Compound	Symmetry	Case	Method	Remark	Result	measured
Ag2HgSnTeS3	No. 8	-	DFT (r2SCAN)	-	bulk modulus 46 GPa	-
cesium dysprosium cadmium telluride (CsDyCdTe3)	No. 63	-	Boltzmann equation in r2SCAN+rVV10	-	share of the lattice thermal conductivity that is tunnelling between modes in r2SCAN with dispersion forces at 300 K 6.85 %; ratio of the best direction's lattice thermal conductivity to the worst's at 300 K by the Boltzmann equation in r2SCAN 3.48; lattice thermal conductivity in its worst direction at 300 K by the Boltzmann equation in r2SCAN 0.46 W/(m K); mean width of the phonons, as a share of their frequency, in r2SCAN with dispersion forces at 300 K 2.1 %; mean lattice thermal conductivity at 300 K by the Boltzmann equation in r2SCAN 1.06 W/(m K)	-
ZnWO4	P2/c	-	Boltzmann equation in r2SCAN	-	share of the lattice thermal conductivity that is tunnelling between modes in r2SCAN at 300 K 8.38 %; ratio of the best direction's lattice thermal conductivity to the worst's at 300 K by the Boltzmann equation in r2SCAN 2.47; lattice thermal conductivity in its worst direction at 300 K by the Boltzmann equation in r2SCAN 2.60 W/(m K); mean width of the phonons, as a share of their frequency, in r2SCAN at 300 K 2.5 %; mean lattice thermal conductivity at 300 K by the Boltzmann equation in r2SCAN 4.38 W/(m K)	thermal conductivity 3.17 W/(m K) (along b, 300 K, steady-state longitudinal heat flow)
Ag3(SO4)F	P-43m	-	rev-vdW-DF2	-	formation energy -0.9 eV/atom	-
intermetallic GaSn2Bi	No. 160	-	DFT (r2SCAN)	-	magnetic moment 0.0 μB/atom	-
scandium titanium oxide (Sc2Ti2O7)	No. 227	(110) slab	DFT (r2SCAN)	perhaps lowered by a distortion	surface energy 1.0 J/m2	-
copper hafnium selenide (Cu2HfSe3)	No. 12	-	DFT (r2SCAN)	-	lattice thermal conductivity in its best direction at 300 K by the Boltzmann equation in r2SCAN 1.73 W/(m K)	-
calcium tin oxide (CaSn2O4)	No. 74	-	G₀W₀@r2SCAN	-	calculated excess of the least direct gap over the band gap by G0W0, before the exciton 0.18 eV	-
intermetallic Y3Pd2Zn9	No. 71	-	DFT (r2SCAN)	-	shear modulus 40 GPa; Young's modulus 106 GPa	-
intermetallic LiMg3Cu8	No. 160	-	r2SCAN, from the Fermi surface	-	mean plasma frequency 5.68 eV	-
lead palladium fluoride (PbPdF4)	No. 140	-	hybrid DFT (HSE06)	-	calculated band gap 3.0 eV	-
yttrium iridium germanide (Y4Ir7Ge6)	No. 229	-	DFT (r2SCAN)	-	shear modulus 104 GPa; Young's modulus 260 GPa	-
zirconium aluminum nitride (Zr3Al2N)	No. 213	-	Boltzmann equation in the hybrid HSE06	without scattering by electrons or spins, k-mesh untested; metallic, and in good metals electrons carry most of the heat; the lattice part leaves out scattering by electrons, so may be too high	ratio of the best direction's lattice thermal conductivity to the worst's at 300 K by the Boltzmann equation in HSE06 1.00; lattice thermal conductivity in its worst direction at 300 K by the Boltzmann equation in HSE06 8.31 W/(m K); mean lattice thermal conductivity in HSE06 at 300 K 8.31 W/(m K)	-
chalcopyrite ZnSnP2	I-42d	temperature: 300, grain: 1	r2SCAN+rVV10	-	lattice thermal conductivity along c at 300 K by the Boltzmann equation in r2SCAN 41.21 W/(m K)	thermal conductivity 4.2 W/(m K) (polycrystal, 300 K, flash thermal diffusivity)
Bi4GeSe7	P-3m1	-	r2SCAN+rVV10	-	volume 28 Å³/atom	-
magnesium zinc selenide (Mg4ZnSe5)	No. 160	-	hybrid DFT (HSE06)	-	lattice thermal conductivity in its best direction at 300 K by the Boltzmann equation in HSE06 15.14 W/(m K)	-
cesium magnesium tin telluride (Cs2MgSnTe4)	No. 121	-	DFT (r2SCAN)	-	shear modulus 9 GPa; Young's modulus 24 GPa	-
aluminum germanide (AlGe)	No. 14	-	DFT (r2SCAN)	-	density 3.93 g/cm³; cohesive energy 3.70 eV/atom	-
In11S16	P-4m2	-	r2SCAN+rVV10	-	shear modulus 18 GPa; Young's modulus 49 GPa	-
potassium indium antimonide (K3InSb2)	No. 72	-	DFT (r2SCAN)	-	formation energy -0.6 eV/atom	-
Sc2BiO	P4/nmm	-	r2SCAN+rVV10	-	formation energy -2.1 eV/atom	-
Hf4CO	No. 14	(100) slab	r2SCAN+rVV10	-	surface energy 2.0 J/m2	-
V10Ge3Si3	No. 42	-	DFT (r2SCAN)	-	width of the hyperbolic range of photon energy 0.00 eV; chroma C* 3; lightness L* 79; redness a* 2; yellowness b* 2; least plasma energy over polarisations 1.48 eV	-
tungsten osmium boride (W2OsB2)	No. 58	compare: mixture	RPBE against the same mixture relaxed again	-	energy in RPBE above the mixture of its competing phases 31 meV per atom	-
Cu2Ta4O11	C2/c	-	HSE06, of the electrons alone, at long wavelengths	-	birefringence 0.084; refractive index 2.242	-
GaAlP2	P-4m2	-	DFT (r2SCAN)	-	formation energy -0.6 eV/atom	-
intermetallic V6Mo5Rh	No. 71	pair: Mo V	PET-OMATPES, in a cluster expansion on structures that the potential relaxed and DFT didn't	-	disordering temperature by a learned potential's cluster expansion 1150 K; share of antisites at 1000 K by a learned potential's cluster expansion 16.9 %; ordering energy by a learned potential's cluster expansion 64 meV per atom	-
AgHf4N3	R-3m	(01-18) surface	DFT (r2SCAN)	-	work function 3.1 eV	-
Gd2AsO5	No. 2	temperature: 300	Boltzmann equation in the hybrid HSE06	without scattering by spins	mean lattice thermal conductivity in HSE06 at 300 K 1.83 W/(m K); lattice thermal conductivity in its worst direction at 300 K by the Boltzmann equation in HSE06 1.39 W/(m K); ratio of the best direction's lattice thermal conductivity to the worst's at 300 K by the Boltzmann equation in HSE06 1.66	-
CaNiZn	P-62m	-	DFT (r2SCAN)	-	magnetic moment 0.0 μB/atom	-
Ba4Au3Si20	Pm-3n	(100) surface	DFT (r2SCAN)	-	surface energy 1.0 J/m2	-
sodium lead sulfide (Na2Pb3S4)	No. 12	-	r2SCAN+rVV10	-	shear modulus 15 GPa; Young's modulus 37 GPa	-